ZrSnS2Se2 (Cm), sheet, 2 layers by PBE+D3(BJ) (remark: doubtful) → electron work function 6.0 eV
Hf2Sn2Te3SSe4, two-dimensional crystal by DFT (LDA) (remark: doubtful) → electron work function 5.8 eV
rock-salt LuS (Fm-3m), (110) surface, 11.3 Å film by DFT-PBEsol → electron work function 3.1 eV
NbRu3Al2 (P-3m1), (10-10) surface, 7.5 Å film by DFT-PBE → electron work function 4.3 eV
(100)-oriented HfZrN surface (Pmn2_1), thickness t = 4.9 Å by DFT-PBE → electron work function 3.4 eV
Si2CGe (R3m), (11-20) surface, 10.0 Å film by vdW-DF-cx → electron work function 4.6 eV
(11-20)-oriented HfMoCN surface (P3m1), thickness t = 8.9 Å by DFT (LDA) → electron work function 3.9 eV
rutile VO2 (P42/mnm), (100) surface, 9.1 Å film by DFT-r2SCAN → electron work function 5.6 eV [observed: VO2 (P21/c): work function 4.81 eV]
(010)-oriented delta-dinickel silicide surface, thickness t = 5.6 Å by DFT-PBE → electron work function 4.8 eV [observed: Ni2Si (Pnma): work function 4.94 eV]
(010)-oriented C54-titanium disilicide surface, thickness t = 4.1 Å by DFT-PBE → electron work function 4.4 eV [observed: TiSi2 (Fddd): work function 4.1 eV]
(111)-oriented L12 MnNi3 surface (Pm-3m), thickness t = 4.1 Å by DFT (LDA) → electron work function 4.8 eV
1T-titanium diselenide, two-dimensional crystal, layer count 4 by PBE+D3(BJ) → electron work function 5.3 eV
Au (Fm-3m), (110) surface, 4.3 Å film by DFT-PBE → electron work function 5.2 eV [observed: work function 5.2 eV (fcc, single crystal, (110) face)]
(100)-oriented Co2NiSi6 surface (I4/mmm), thickness t = 3.8 Å by DFT-PBE → electron work function 4.7 eV
1T-TiTe2 (P-3m1), sheet, 1 layer by DFT (LDA) → electron work function 5.0 eV [observed: TiTe2 (1T-CdI2 type, P-3m1): work function 5.5 eV ((001) face, very-low-energy electron diffraction)]
(11-20)-oriented WC-type niobium mononitride surface, thickness t = 7.3 Å by DFT-PBEsol → electron work function 4.1 eV [observed: NbN (phase not stated): work function 3.92 eV]
2H-tantalum(IV) sulfide, two-dimensional crystal, layer count 2 by r2SCAN+rVV10 → electron work function 6.1 eV [observed: TaS2 (P63/mmc): work function 5.6 eV]
Ti (titanium), (10-10)-oriented slab, about 13 Å thick, with cobalt in place of the outermost titanium by DFT-PBE → electron work function 4.3 eV
MoP4 (molybdenum tetraphosphide) (C2/c), (001) slab, thickness t = 10.8 Å by DFT-PBE → electron work function 4.8 eV
NiSi (nickel monosilicide), (100)-oriented slab, about 8 Å thick, with aluminum in place of the outermost silicon by DFT (LDA) → electron work function 4.2 eV
TiS2 (titanium(IV) sulfide) (P-3m1), two-dimensional crystal, layer count 5 by rVV10 → electron work function 5.9 eV
TaWS4 (Cm), sheet, 2 layers by DFT (LDA) → electron work function 6.0 eV
WGeSi, (110)-oriented slab, about 14 Å thick, with platinum in place of the outermost germanium by DFT-PBEsol → electron work function 5.1 eV
(111)-oriented fluorite-type platinum dialuminide surface, thickness t = 6.8 Å by DFT-PBEsol → electron work function 4.1 eV